Calculations on the (11$\bar{2}$0) surface of Sc$_{2}$InSe (space group P6$_{3}$/mmc) (film 7.3 angstroms in thickness) with GGA-PBEsol yield a theoretical electronic band gap of 0.00 eV.

With HSE, we obtain for a (010) thin film of La$_{2}$OS$_{2}$ (with a thickness of about 8 Å, orientation given in the ordered crystal's own axes) a theoretical electronic band gap of 2.95 eV.

Calculations on the (100) surface of BeCdSe2 (space group Pmn21) (5.8 Å film) with HISS yield a theoretical electronic band gap of 3.44 eV.

With LDA, we obtain for RbLiZnO$_{2}$ (space group I$\bar{4}$m2) a theoretical electronic band gap of 2.50 eV.

Calculations on the (100) surface of CaLa$_{4}$Te$_{5}$ (space group I4/mmm) (film 9.0 angstroms in thickness) with HSE yield a theoretical electronic band gap of 0.00 eV.

Calculations on diamond cubic Si (space group Fd-3m) with GW (G₀W₀@r2SCAN) yield a theoretical electronic band gap of 1.15 eV. As measured, it has a band gap of 1.1 eV (bulk).

Calculations on the (100) surface of BaZnBiSb (space group I4/mmm) (6.8 Å film) with HISS yield a theoretical electronic band gap of 0.00 eV.

With SCAN, we obtain for CdMg2Zn2O5 (space group C2) a theoretical electronic band gap of 1.70 eV.

With HSEsol, we obtain for CaCoF$_{4}$ (space group I4$_{1}$/a) a theoretical electronic band gap of 5.45 eV.

With r²SCAN, we obtain for La$_{2}$CoRh$_{3}$Pt$_{6}$ (space group C2/m) (remark: not the ground state) a theoretical electronic band gap of 0.00 eV.

Calculations on IrPt3 (space group P4/nmm) with GGA-PBEsol yield a theoretical electronic band gap of 0.00 eV.

Calculations on the (110) surface of Ba$_{4}$Mg$_{5}$La (space group P4/mmm) (film 11.8 angstroms in thickness) with r2SCAN+SOC yield a theoretical electronic band gap of 0.00 eV.

With GGA-PBEsol, we obtain for NiTe (space group I4/m) a theoretical electronic band gap of 0.00 eV.

Calculations on the (010) surface of Sc$_{4}$AuSe$_{3}$ (space group P2/c) (film 7.7 angstroms in thickness) with HLE17 yield a theoretical electronic band gap of 0.00 eV.

Calculations on the (001) surface of CaCO$_{3}$ (space group P$\bar{1}$) (film 18.7 angstroms in thickness) with r2SCAN+rVV10 yield a theoretical electronic band gap of 5.25 eV.

Calculations on the (100) surface of Ir3Ni (space group I4/mmm) (7.5 Å film) with optPBE-vdW yield a theoretical electronic band gap of 0.00 eV.

With vdW-DF3-opt1, we obtain for CdSbO$_{2}$Cl (space group P2$_{1}$/m) a theoretical electronic band gap of 2.42 eV.

With HSE, we obtain for the (111) surface of RaF2 (space group Fm-3m) (11.0 Å film) a theoretical electronic band gap of 7.40 eV.

Calculations on the (110) surface of Fr2Ni3S4 (space group Fmmm) (7.6 Å film) with HSE yield a theoretical electronic band gap of 0.43 eV.

Calculations on a (110) film of Ti4AlSb (about 10 Å thick (on the ordered crystal's own axes), with Ta for the outermost Ti) with GGA-PBEsol yield a theoretical electronic band gap of 0.00 eV.

With HSE, we obtain for RuRhNi2Cu8 (space group I4/mmm) a theoretical electronic band gap of 0.00 eV.

Calculations on NiCu$_{2}$Zn$_{3}$ (space group P4/mmm) with HSE yield a theoretical electronic band gap of 0.00 eV.

With GW (G₀W₀@r2SCAN), we obtain for SnHg$_{3}$S$_{4}$ (space group P$\bar{4}$3m) a theoretical electronic band gap of 0.98 eV.

With HSE, we obtain for a nanosheet of 2H-WTe$_{2}$ (thickness of 3 layers) a theoretical electronic band gap of 1.38 eV. When WTe2 (6-layer polytype, Pmn21) is measured, the band gap is 0.03 eV (film, doped, 2 layers, 10 K, ARPES).

With WC, we obtain for BaCa$_{2}$P$_{2}$ (space group P$\bar{3}$m1) a theoretical electronic band gap of 1.43 eV.

With HSE06@PBE, we obtain for BiSeI (space group Pnma) a theoretical electronic band gap of 2.24 eV. In the lab, it shows a band gap of 1.29 eV (powder, diffuse reflectance).

With HISS, we obtain for the (100) surface of Pt$_{5}$Al (space group C2/m) (film 11.5 angstroms in thickness) a theoretical electronic band gap of 0.00 eV.

With HSE, we obtain for the (11$\bar{2}$0) surface of AgGaTe$_{2}$ (space group R3m) (film 8.9 angstroms in thickness) a theoretical electronic band gap of 1.40 eV. In experiments on bulk AgGaTe2 (chalcopyrite, I-42d), the band gap is 1.32 eV (298 K, direct).

With HSEsol, we obtain for the (110) surface of RuPt$_{5}$ (space group P4/mmm) (film 7.7 angstroms in thickness) a theoretical electronic band gap of 0.00 eV.

With GGA-PBEsol, we obtain for the (101) surface of NiAuIn$_{4}$ (space group P4/mmm) (film 3.7 angstroms in thickness) a theoretical electronic band gap of 0.00 eV.

Calculations on NbAu$_{6}$Ni (space group P4/mmm) with GGA-PBEsol yield a theoretical electronic band gap of 0.00 eV.

Calculations on HfTiNbN3 (space group P3m1) with BEEF-vdW yield a theoretical electronic band gap of 0.00 eV.